DFT results

bismuth(III) fluoride (BiF₃) (space group #194) by PBEsol -> atomic volume 12.8 Å^3/atom; vs measured: BiF3 (Fm-3m): volume = 12.09 Å³/atom (295 K, diffraction)
LaI₂Br (space group #63) by r2SCAN+rVV10 -> atomic volume 37.2 Å^3/atom
AcSi₃ (space group #194) by r²SCAN -> atomic volume 21.4 Å^3/atom
BaBiS₂F (space group #11) by r2SCAN+rVV10 -> atomic volume 25.0 Å^3/atom
CsZnCl₃ (space group #38) by r2SCAN+rVV10 -> atomic volume 27.8 Å^3/atom
rubidium calcium trifluoride (RbCaF₃) (space group #62) by vdW-DF3-opt2 -> atomic volume 17.4 Å^3/atom; vs measured: RbCaF3 (Pm-3m): volume = 17.56 Å³/atom (diffraction)
Mg₅Rh₈As₃ (space group #221) by r²SCAN -> atomic volume 14.2 Å^3/atom
Ba₂CdZnS₄ (space group #8) by r2SCAN+rVV10 -> atomic volume 25.8 Å^3/atom